Simulation summary

| Crystal | Space group | System | experimental value | Method | Remark | Result |
|---|---|---|---|---|---|---|
| Ge1 I6 Rb2 Sn1 | P4/mmm | - | - | PET-OMAD-S+D3(BJ) (machine-learned potential) | - | ΔHf -1.13 eV per atom |
| yttrium niobium oxide YNbO4 | P2/c | - | YNbO4 (monoclinic fergusonite, C2/c): band gap 4.55 eV (powder, UV-vis diffuse reflectance) | HSEsol | - | calculated direct gap Eg,dir 5.272 eV |
| In3Ga2BN6 | P3m1 | at 7.5 GPa | - | PET-OMAD-S (machine-learned potential) | - | atomic volume 12.0 Å³ per atom |
| zirconium indium sulfide Zr2InS3 | P-3m1 | - | - | PBE | - | D(E) averaged from about 0.2 eV below to about 0.2 eV above EF 0.478 states/eV per atom |
| Sn2CO6 | C222 | - | - | PBEsol+D3 | - | CBM effective mass 0.40 mₑ |
| O2 Si1 | P6322 | +1.2% biaxial strain in the (10-10) plane | unstrained O2 Si1 (quartz, P3121): band gap 9.0 eV (approximate) | HSE06@PBE | - | calculated bandgap energy 7.20 eV |
| intermetallic FePtPd6 | Cmcm | - | - | PBEsol | - | D(E) averaged from about 0.4 eV below to about 0.4 eV above EF 1.171 states/eV per atom; spin polarisation near the Fermi level -25.29 %; largest single-site spin moment (m_max) 3.288 μB |
| ZrTa2NbN4 | P2/m | - | - | r²SCAN+rVV10 | - | D(E) averaged from about 0.2 eV below to about 0.2 eV above EF 0.380 states/eV per atom |
| MnP-type FeP | - | - | ordered moment 0.37 μB (for Fe, 4.2 K, Fe II site) | LDA (VWN) | - | D(E) averaged from about 0.2 eV below to about 0.2 eV above EF 0.368 states/eV per atom; largest single-site spin moment (m_max) 0.504 μB |
| yttrium gallium nitride YGaN2 | P-4m2 | - | - | LDA | - | CBM effective mass 0.24 mₑ |
| Ag2 C1 O3 | C2/c | - | - | PBE | - | mean distance between the silver site and the 6 closest atoms 2.828 angstrom |
| scandium gallium aluminum nitride ScGa2Al3N6 | C2/m | - | - | r2SCAN | - | theoretical density 5.261 g/cm³; average nearest-neighbour interatomic distance 2.034 angstrom; cell parameter a 5.114 angstrom; b-axis length 8.874 angstrom; unit-cell edge length c 5.145 angstrom; angle between the a and c axes of the conventional cell 109.1 ° |
| HfNbIr2O8 | C2/m | - | - | LDA | - | D(E) averaged from about 0.4 eV below to about 0.4 eV above EF 0.316 states/eV per atom |
| CaBiI | Fmmm | at 4 GPa | - | MACE-MPA-0 (machine-learned potential) | doubtful: it relaxed to a cell whose proportions differ from the given one's by over 8% | atomic volume 31.3 Å³ per atom |
| Hg4 S3 Te1 | I-42m | +1.2% biaxial strain in the (001) plane | - | PBEsol | - | cell parameter a 6.121 angstrom; unit-cell edge length c 23.68 angstrom; theoretical density 7.683 g/cm³; average nearest-neighbour interatomic distance 2.589 angstrom; shortest center-to-vertex distance in the Te coordination polyhedron 2.762 angstrom; longest Te bond length in the first coordination shell 2.795 angstrom |
| intermetallic WMoPt2 | Pm | +3% uniaxial strain along [001] | - | PBEsol | - | D(E) averaged from about 0.2 eV below to about 0.2 eV above EF 0.762 states/eV per atom; strain energy per atom 12.75 meV per atom; σ (uniaxial, tension positive) 8.356 GPa |